- Be₂CN₄Si₃ (space group C2, No. 5): HSE06 volume 8.7 Å³ per atom
- Y2Ir3Ge5 (space group P4/mnc): r²SCAN volume 17.5 Å³ per atom
- bismuth copper oxysulfide (space group P4/nmm, No. 129): r2SCAN+rVV10 volume 15.8 Å³ per atom
- Mg₁₃S₆Se₇ (space group P6₃, No. 173): r²SCAN volume 24.6 Å³ per atom
- As₂Ge₂Na (space group R3̄m, No. 166): r2SCAN+rVV10 volume 21.7 Å³ per atom
- half-Heusler MgAuSn (space group F-43m): r²SCAN volume 22.2 Å³ per atom [observed: volume 21.95 Å³/atom (diffraction)]
- Fe₄O₁₁Sr₄ (space group Cmmm, No. 65): r2SCAN+U volume 12.2 Å³ per atom [observed: volume 12.17 Å³/atom (diffraction)]
- Mg6GaSi2 (space group P-3m1): r²SCAN volume 21.5 Å³ per atom
- FeNi₂O₄ (space group Fd3̄m, No. 227): r²SCAN volume 9.8 Å³ per atom
- Co₆CuGaNi₈ (space group I4/mmm, No. 139): r²SCAN volume 10.9 Å³ per atom
- CaMg4SnBi2 (space group P63/mmc): HSE06 volume 28.9 Å³ per atom
- ordered Zr₀.₅Ti₀.₅RuRhAl (space group I4̄2d, No. 122): HSE06 volume 14.4 Å³ per atom
- BiCs₄Cu₂P (space group Amm2, No. 38): r²SCAN volume 37.5 Å³ per atom
- CdCs₂Se₄Si (space group Pca2₁, No. 29): r2SCAN+rVV10 volume 32.4 Å³ per atom
- N₁₃Si₄Ti₃W₄ (space group P3̄m1, No. 164): r²SCAN volume 10.3 Å³ per atom
- BeC₂V₂ (space group P6₃/mmc, No. 194): r²SCAN volume 8.4 Å³ per atom